Ca3WO6 [R-3]
functional: DFT (r2SCAN)
computed minimum direct energy gap: 3.81 eV

CsAuClF [C2/m]
functional: hybrid DFT (HSE06)
computed minimum direct energy gap: 4.82 eV
density ρ: 4.08 g cm⁻³
formation energy ΔEcp relative to the most competing phases: 31 meV/atom

SrLu2O4 [Fd-3m]
functional: r2SCANh
computed minimum direct energy gap: 4.88 eV
density ρ: 7.53 g cm⁻³
formation energy ΔEcp relative to the most competing phases: 39 meV/atom

defect chalcopyrite ZnGa2Se4 [I-4]
functional: hybrid DFT (HSE06)
computed minimum direct energy gap: 2.52 eV
experiment: band gap = 2.2 eV (defect chalcopyrite, 298 K, approximate)

TlPbCl3 [Cmcm]
functional: hybrid DFT (HSE06)
computed minimum direct energy gap: 3.81 eV

Cr3TeBr7 [P3m1]
functional: hybrid DFT (HSE06)
computed minimum direct energy gap: 2.39 eV

Bi3O3ClF2 [P4/nmm]
functional: DFT (PBE)
computed minimum direct energy gap: 3.14 eV

Cs3LuCl6 [P21/c]
functional: hybrid DFT (HSE06)
computed minimum direct energy gap: 6.77 eV

BaAc2Ge2O8 [R-3m]
functional: hybrid DFT (HSE06)
computed minimum direct energy gap: 5.85 eV

Tb3AuO6 [P-1]
functional: hybrid DFT (HSE06)
remark: 4f levels left out
computed minimum direct energy gap: 3.69 eV

rhombohedral CrCl3 [R-3]
functional: r2SCAN+U
computed minimum direct energy gap: 2.72 eV
experiment: optical gap = 1.76 eV (single crystal, low-temperature absorbance)

LiLuSe2 [R-3m]
functional: hybrid DFT (HSE06)
computed minimum direct energy gap: 3.88 eV

CsIBr [I4/mmm]
functional: hybrid DFT (HSE06)
computed minimum direct energy gap: 2.83 eV

hexagonal Ge2Sb2Te5 [P-3m1]
functional: r2SCAN+D4
computed minimum direct energy gap: 0.40 eV
experiment: optical gap = 0.5 eV (hexagonal)

GdBi2O4Br [P4/mmm]
functional: hybrid DFT (HSE06)
computed minimum direct energy gap: 2.89 eV
density ρ: 8.45 g cm⁻³

V3O5 [Cc]
functional: r2SCAN+U
computed minimum direct energy gap: 0.34 eV
experiment: V3O5 (monoclinic, low-temperature, P2/c): optical gap = 0.62 eV (below the 430 K transition, optical data)

Na4Mg(SCN)6 [P-31c]
functional: hybrid DFT (HSE06)
computed minimum direct energy gap: 5.46 eV

KTaCl6 [F-43m]
functional: hybrid DFT (HSE06)
computed minimum direct energy gap: 3.89 eV

PbF3 [R-3m]
functional: hybrid DFT (HSE06)
computed minimum direct energy gap: 5.22 eV

NaAgS [P4/nmm]
functional: DFT (r2SCAN)
computed minimum direct energy gap: 0.95 eV

BeB2Se4 [I-42m]
functional: DFT (r2SCAN)
computed minimum direct energy gap: 1.67 eV

KNbB2O6 [P1]
functional: r2SCAN+rVV10
computed minimum direct energy gap: 4.02 eV

CoFeVO5 [P-1]
functional: r2SCAN+U
computed minimum direct energy gap: 1.85 eV

YCrSbO6 [C2]
functional: r2SCAN+U
computed minimum direct energy gap: 0.84 eV